## Ti2VCN2 (space group Imm2)
PET-OMAD-S (machine-learned potential) results
lowest zone-center optical phonon frequency (negative if imaginary): 208.1 1/cm

## CaZnVO4 (space group Imma, no. 74)
r²SCAN results
frequency of the highest optical mode at Γ in the computed cell: 735.2 1/cm
maximum local spin moment: 0.784 Bohr magnetons

## TaNbAs4 (space group Cm, no. 8), -1.5% axial strain in the [001] direction
r²SCAN results
lattice parameter along the a axis: 9.360 Å
cell parameter along the b axis: 3.429 Å
length of lattice vector c: 7.701 Å
theoretical density: 8.830 g/cc
mean nearest-neighbour distance: 2.601 Å
shortest Ta–neighbor distance in the first coordination shell: 2.649 Å

## CdSnZn2Te4 (space group I-4, no. 82)
GW (G₀W₀@HSE06) results
calculated bandgap: 1.21 eV

## SrCaLi2P2 (space group P-3m1)
r²SCAN results
V/N: 20.6 Å^3/atom

## Ca4PtPd (space group C2/m, no. 12)
r²SCAN results
lowest zone-center optical phonon frequency (negative if imaginary): 29.33 1/cm

## Zr2CTe (space group P63/mmc)
PET-MAD-S 1.6 (machine-learned potential) results
V/N: 18.1 Å^3/atom

## geikielite (magnesium titanate) (space group R-3, no. 148)
r²SCAN results
V/N: 10.2 Å^3/atom
experimental value: volume 10.26 Å³/atom (diffraction)

## Rb4HI3 (space group Pm-3m, no. 221)
PBEsol results
S-wave velocity of the polycrystalline material: 1.307 km/s
Debye temperature from elastic constants: 121.2 K

## A15 Nb3Si (space group Pm-3n, no. 223), biaxially strained by +2% in the (001) plane
mBEEF results
V/N: 16.6 Å^3/atom
experimental value: unstrained Nb3Si (Pm-3m): volume 18.79 Å³/atom (diffraction)

## Cd2HgSeTe2 (space group Cm)
HSE12s results
calculated bandgap: 0.92 eV

## Hf4In (space group Immm, no. 71)
SCAN+rVV10 results
V/N: 21.4 Å^3/atom